First-principles data

Calculations on CuRh2O4 (Fd-3m) (+0.75% uniaxial strain along [110]) with PBEsol (remark: doubtful) yield an average Poisson strain of -0.360 %. With LDA, we obtain for Zr₂Ti₂CN₃ (#166) (remark: doubtful: it includes the strain energy of another functional's geometry) an enthalpy of formation of -1.84 eV per atom. With GFN1-xTB (tight binding), we obtain for tungsten trisulphide (#221) (ε_biax = +2.4% in the (111) plane) a V/N of 25.8 A^3/atom. Calculations on Rb₂PtS₂ (#71) (ε_biax = +1.5% in the (001) plane) with HSE06@PBE yield a computed direct band gap of 2.793 eV. Calculations on CrNbCSi (#160) with MACE-MPA-0 (machine-learned potential) yield a V/N of 12.5 A^3/atom. With LDA, we obtain for Zr₃Ta₃C₄Ge₂ (#156) an enthalpy of formation of 0.01 eV per atom. Calculations on boron nitride (#187) with LDA (remark: doubtful: the k-points may have missed a band edge, or a crossing of bands) yield a conduction-band effective mass of 0.78 m0. Calculations on CsTiSSe (#25) with SevenNet-0 (machine-learned potential) (remark: without LO-TO splitting) yield a top zone-centre optical mode of 304 cm^-1. With PET-MAD-S 1.6 (machine-learned potential), we obtain for BSnN₂Cl (#119) a V/N of 13.4 A^3/atom. Experiment gives unstrained GaSe (hexagonal, P63/mmc) a static permittivity of 10.6 (in the basal plane). With PBE+D3(BJ), we obtain for beta-gallium(II) selenide ([1-100], [0001] shear strain component = +3.38%) (remark: doubtful) a static dielectric constant κ of 10.2. With GFN1-xTB (tight binding), we obtain for ordered GaP₀.₅As₀.₅ (#156) ((10-10) in-plane biaxial strain of -3%, no out-of-plane cell relaxation) a lowest ω_opt(Γ) (< 0 if imaginary) of 50.20 cm^-1. With HSE06@PBE, we obtain for Cs₂LiBiBr₆ (#123) a computed direct band gap of 1.722 eV. Calculations on Sc₂InAl₂N₅ (#166) with PBE yield a conduction-band effective mass of 0.42 m0. With revPBE, we obtain for SnGe₂ (#12) (ε_biax = +3% in the (001) plane) a density of states within about 0.2 eV of the Fermi energy of 0.062 states/eV per atom. Calculations on LiBiF₄ (#166) with LDA yield a lowest ω_opt(Γ) (< 0 if imaginary) of -214.4 cm^-1, a direction-averaged optical dielectric constant of 3.043, a static refractive index n(0) averaged over directions of 1.744 and a double refraction (n_e − n_o) of 0.005. With r²SCAN, we obtain for calcite-type cadmium carbonate (ε_biax = +0.75% in the (10-10) plane) a computed VBM–CBM gap of 3.35 eV. With PBE, we obtain for BaTl₂ (#194) (ε_biax = +0.5% in the (0001) plane) a computed VBM–CBM gap of 0.00 eV. In experiments on TiN (Fm-3m), the volume is 9.51 Å³/atom (diffraction). Calculations on titanium mononitride with r²SCAN yield a V/N of 9.5 A^3/atom. With SevenNet-l3i5 (machine-learned potential), we obtain for CdSnTe₂ (#65) a V/N of 30.7 A^3/atom. Calculations on TiTa₂Co₉ (#123) (at 7.5 gigapascals) with PBEsol yield a density of states within about 0.4 eV of the Fermi energy of 1.100 states/eV per atom. When unstrained Nb3Br8 (layer-dimerized low-temperature phase, R-3m) is measured, the optical gap is 0.37 eV (single crystal, FTIR transmission spectroscopy). Calculations on Nb3Br8 (R-3m) (-1% biaxial strain in the (0001) plane) with PBE+D3(BJ) (remark: doubtful: the gap is so narrow that the bands may be crossed or inverted) yield a computed VBM–CBM gap of 0.06 eV. With PET-OMat-S (machine-learned potential), we obtain for ordered Ga₀.₇₅Al₀.₂₅Sb (#160) an enthalpy of formation of -0.14 eV per atom. Calculations on TaVSn2S6TeSe (P3m1) (+1.6% biaxial strain in the (0001) plane) with vdW-DF-cx yield a computed VBM–CBM gap of 0.00 eV. Calculations on calcium diazenide (#139) with PBE yield a density of states within about 0.2 eV of the Fermi energy of 0.459 states/eV per atom and an avg. Fermi velocity v_F of 5.320 10⁵ m/s. With PBE, we obtain for LiBiTi2O6 (Pmm2) (+2.4% uniaxial strain along [100]) a distance from Li to its farthest first-shell neighbor of 2.039 Å and an average Poisson strain of -1.227 %. Calculations on SnBi₂P₂I₂ (#160) (at 3 gigapascals) with PBE+D3(BJ) yield a relative volume change of -6.374 %. With r²SCAN, we obtain for Fe₇Sn₄ (#187) (remark: doubtful: it includes the strain energy of another functional's geometry) an enthalpy of formation of 0.23 eV per atom. Calculations on Ba₃TaHf₂O₉ (#123) with PBE yield a density of states within about 0.4 eV of the Fermi energy of 0.150 states/eV per atom. Calculations on anti-Ruddlesden-Popper Sr₄P₂O with r²SCAN yield a V/N of 26.5 A^3/atom. With PBE, we obtain for a sheet of HfSeTe a lowest ω_opt(Γ) (< 0 if imaginary) of 90.24 cm^-1. Calculations on CuInGeS₄ (#82) (ε_biax = +2.4% in the (001) plane) with PBE (remark: doubtful) yield a directionally averaged hole effective mass (harmonic mean) of 1.274 m0. Calculations on In₂GaAlP₄ (#1) (58% unlike-species pairs, P1 ordering) with SevenNet-l3i5+D3(BJ) (machine-learned potential) yield a V/N of 22.8 A^3/atom.